GFN1-xTB (tight binding) predicts that Ga3AlPBiAs2 (Pm) has a volume of 26.1 Å³ per atom.

r²SCAN+D3(BJ) predicts that WZ AlAs has an energy relative to the zinc blende structure of 6.90 meV/atom.

MS0 predicts that AgCu2Sn2 (P-6m2) has a computed band gap of 0.00 eV.

HSEsol predicts that SrCuP (P6_3/mmc) (remark: without LO-TO splitting) has a highest zone-center phonon frequency of 275 cm⁻¹.

HSE predicts that CdSiN2 (I-42d) (at 5 GPa) has a computed band gap of 3.17 eV.

r²SCAN gives ordered Cd0.8Mg0.2S0.8Se0.2 (R3m) a mean electron effective mass of 0.17 electron masses.

GGA-PBEsol gives ordered In0.4Ga0.6P0.8Sb0.2 (R3m) ((0001) plane strained biaxially by -1.6%) (remark: without LO-TO splitting) a highest zone-center phonon frequency of 367 cm⁻¹.

GGA-PBEsol gives ordered ScGa0.5Al1.5P3 (P31m) a mean electronic relative permittivity of 9.333 and a long-wavelength refractive index (mean over directions) of 3.055.

PET-MAD-S 1.6 (machine-learned potential) gives ordered Mg0.2Cd0.8Se (R3m) a lowest optical phonon at the zone centre (negative if imaginary) of 25.16 cm⁻¹, a mean lattice thermal conductivity at 300 K of 5.884 W/(m K), a lattice thermal conductivity across the c axis at 300 K of 6.330 W/(m K), a lattice thermal conductivity along the c axis at 300 K of 4.993 W/(m K) and a mean lattice thermal conductivity at 300 K with a single isotope of each element of 6.035 W/(m K).

LDA predicts that Al2Si (P-3m1) has a density of states within about 0.2 eV of the Fermi level of 0.345 states/eV per atom and a mean Fermi velocity of 10.36 10⁵ m/s.

GGA-PBEsol gives Cs4AuAgAs2 (C2/m) (remark: doubtful) a mean electronic relative permittivity of 7.527 and a long-wavelength refractive index (mean over directions) of 2.744.

HSE gives FrRb3Br4 (Cmmm) a lattice constant a of 10.08 Å, a lattice constant b of 14.23 Å, a lattice constant c of 5.025 Å, a density of 3.681 g/cm³ and a mean distance to the nearest neighbour of 3.512 Å.

r²SCAN predicts that ordered Ba0.5Sr0.5PtGa (P-3m1) has a formation energy of -0.87 eV per atom.

BLYP gives SrRhO6I (P312) a hole mass (harmonic mean over directions) of 1.590 m_e, a shear modulus (Hill average) of 39.18 GPa, a Young's modulus (Hill average) of 100.6 GPa, an elastic constant C11 of 165.5 GPa and an elastic constant C12 of 71.87 GPa.

revM06 gives PbMg4Se5 (Imm2) a computed band gap of 3.47 eV.

HSE predicts that MgLu3N (Pm-3m) has a lowest optical phonon at the zone centre (negative if imaginary) of 88.35 cm⁻¹.

HSE predicts that LaCoP (I4_1md) ((001) plane strained biaxially by +0.8%) has a computed band gap of 0.00 eV.

HSE gives La2PdIrIn4 (Amm2) a bulk modulus of 83 GPa.

GGA-PBEsol gives Y3SbTe2 (Immm) an elastic Debye temperature of 249.9 K.

As measured, C5N4 (R3c) at ambient pressure has a = 9.062, c = 11.625 Å. HSE06+D3 gives C5N4 (R3c) (at 0.5 GPa) a lattice constant a of 8.798 Å, a lattice constant c of 11.43 Å, a density of 1.510 g/cm³, a mean distance to the nearest neighbour of 1.184 Å, a shortest distance from C to its first shell of neighbours of 1.147 Å and a longest distance from C to its first shell of neighbours of 1.477 Å.

WC predicts that HfRuRhAl (F-43m) has a density of states within about 0.2 eV of the Fermi level of 0.076 states/eV per atom.

GGA-PBEsol gives ordered Ta0.5Nb0.5SiC2 (P3m1) ((10-10) plane strained biaxially by -1.5%) a volume of 11.9 Å³ per atom.

revTPSS gives rock-salt GaTe (ε_[111] = -2%, uniaxial) a density of states within about 0.2 eV of the Fermi level of 0.395 states/eV per atom, a mean Fermi velocity of 11.46 10⁵ m/s, an energy relative to the unstrained cell of 0.975 meV/atom and a uniaxial stress, positive in tension of -0.766 GPa.

GGA-PBEsol gives GdZn2Al2 (I4/mmm) a formation energy of -0.43 eV per atom.

LDA gives ordered Ba0.2Ca0.8Te (C2/m) (remark: doubtful: it includes the strain energy of another functional's geometry) a formation energy of -1.70 eV per atom.

GGA-PBEsol predicts that TiCuB (Cmcm) has a volume of 10.6 Å³ per atom.

PET-OMat-S (machine-learned potential) gives CdPb2S3 (Immm) a bulk modulus of 54 GPa.

PET-MAD-S 1.6 (machine-learned potential) gives Sn2F3Br (Cmcm) a formation energy of -2.06 eV per atom.

rVV10 gives Ni2PdGe (P4/mmm) a formation energy of -0.21 eV per atom.

GGA-PBEsol predicts that CsRb2YI6 (R3) (remark: without LO-TO splitting) has a highest zone-center phonon frequency of 157 cm⁻¹.

MN12-SX gives NaInSeTe (I212121) a computed smallest direct gap of 1.970 eV.

GGA-PBEsol predicts that MgCaTe2 (P4/mmm) has a formation energy of -1.19 eV per atom.